Calculated properties

germanium-I by DFT-PBE -> bulk modulus 60 GPa [experiment: bulk modulus 75.8 GPa]
ZrGeSi4N8 in Pm by GFN1-xTB (tight binding) (remark: doubtful: the cell is unstable against strain in DFT) -> bulk modulus 118 GPa
rock-salt AlAs in Fm-3m by DFT-PBEsol -> bulk modulus 89 GPa [experiment: AlAs (zincblende, F-43m): bulk modulus 77 GPa]
CeLaH₄ in R3̄m by PET-OMat-S (machine-learned potential) -> bulk modulus 57 GPa
zincblende zinc(II) sulfide in F4̄3m by r2SCAN+D3(BJ) -> bulk modulus 83 GPa [experiment: bulk modulus 77.1 GPa (sphalerite, 298 K, adiabatic)]
Cd₄Se₃S in P4̄3m by DFT-PBEsol -> bulk modulus 54 GPa
AlN in Fm-3m by DFT-PBE -> bulk modulus 247 GPa [experiment: bulk modulus 221 GPa (rocksalt)]
SnGeO₄ in Pmmm by DFT (r2SCAN) -> bulk modulus 231 GPa
CoCu₂ in C2/m by EAM (force field) -> bulk modulus 131 GPa
Ru₃Cu in P6̄m2 by DFT-PBE -> bulk modulus 248 GPa
Si₄SnGe₃ in Fmm2 by GFN1-xTB (tight binding) -> bulk modulus 79 GPa
Cd₄TeSe₃ in P4̄3m by PET-MAD-S 1.6+D3(BJ) (machine-learned potential) -> bulk modulus 47 GPa
Cr₂MoB₁₂ in Immm by SevenNet-0 (machine-learned potential) -> bulk modulus 246 GPa
CdHgTe2 in P-4m2 by DFT-PBEsol -> bulk modulus 42 GPa
Na4GeO3 in Cc by SevenNet-0 (machine-learned potential) -> bulk modulus 33 GPa
MgCd4Se5 in I-4m2 by DFT-PBEsol -> bulk modulus 51 GPa
TaNbGeSe in P1 by PET-MAD-S 1.6 (machine-learned potential) -> bulk modulus 160 GPa
In₂BrI in C2/m by DFT-PBEsol -> bulk modulus 21 GPa
CuZnO₂ in P3m1 by MACE-MPA-0 (machine-learned potential) -> bulk modulus 126 GPa
Mg₄ZnO₅ in C2/m by rigid-ion Morse (force field) -> bulk modulus 172 GPa
AgCuNiSn in F4̄3m by PET-OMat-S (machine-learned potential) -> bulk modulus 114 GPa
InGa₃N₃As in Cm by PET-OMAD-S (machine-learned potential) -> bulk modulus 88 GPa
CsBa₃ in Fm3̄m by DFT-PBE -> bulk modulus 17 GPa
Cd2ZnTe3 in Pm by PET-OMAD-S (machine-learned potential) -> bulk modulus 42 GPa
Si₅Ge₃ in P4̄3m by PET-OMAD-S (machine-learned potential) -> bulk modulus 80 GPa
GaAl₄N₅ in R3m by MACE-MPA-0 (machine-learned potential) -> bulk modulus 193 GPa
MnZnF₂Cl₂ in Cmmm by DFT-PBEsol -> bulk modulus 77 GPa
Mo6IrCu in P4/mmm by PET-OMAD-S (machine-learned potential) (remark: doubtful: it relaxed to a cell whose proportions differ from the given one's by over 8%) -> bulk modulus 250 GPa
ZnAlGaSe₄ in I4̄ by DFT (r2SCAN) -> bulk modulus 44 GPa
Ge7C in P-43m by DFT-PBE -> bulk modulus 74 GPa
rocksalt lead monoselenide in Fm3̄m by DFT-PBEsol -> bulk modulus 51 GPa [experiment: bulk modulus 54.1 GPa]
LaYRe₄Si₂C₂ in Amm2 by PET-OMat-S (machine-learned potential) -> bulk modulus 198 GPa